Crystal & Symmetry & System & Theory & Remark & Mean atomic volume [Å³/atom] & experiment \\
\hline
Au1 C2 N3 & Cmcm, no. 63 & biaxially strained by -1.2% in the (001) plane & rVV10 & - & 14 & - \\
Au2 Y3 & Cmmm, no. 65 & - & r2SCAN+SOC & - & 27 & Au2 Y3 (P4/mbm): volume 25.38 Å³/atom (293 K, diffraction) \\
Mg3HgSe4 & R-3m & - & LDA & - & 21 & - \\
Al1 Ga2 In1 P4 & Pm, no. 6 & - & HSE06 & - & 22 & - \\
Lu1 Se8 V2 Y1 & I4̄, no. 82 & - & PET-MAD-S 1.6 (machine-learned potential) & - & 25 & - \\
Ga1 Ni2 Zn1 & Fm3̄m, no. 225 & - & GGA-PBEsol & - & 12 & - \\
Cl2 Mg1 Zn1 & C2/m, no. 12 & - & GGA-PBEsol & doubtful: it relaxed to a cell whose proportions differ from the given one's by over 8% & 25 & - \\
In4Al4NAs7 & R3m & - & PET-OMat-S (machine-learned potential) & - & 25 & - \\
Ca1 Si1 Zn1 & P6₃/mmc, no. 194 & - & r²SCAN & - & 21 & - \\
Co2 Cs1 P2 & I4/mmm, no. 139 & [001] axis strained uniaxially by -0.8% & r²SCAN & - & 20 & - \\
Cu1 K4 P2 S8 & P1̄, no. 2 & - & r²SCAN & - & 26 & - \\
VMo5Ni2 & P-4m2 & - & PET-OMat-S (machine-learned potential) & - & 14 & - \\
BaSr2NiS3O & C2/c & - & GGA-PBEsol & - & 23 & - \\
Ag2 Al1 Ga1 S4 & I4̄, no. 82 & - & r²SCAN & - & 21 & - \\
LiScTe2 & P-3m1 & - & LDA & - & 24 & - \\
Al3 Cu1 Ga1 In1 S8 & R3m, no. 160 & - & HSE06 & - & 19 & - \\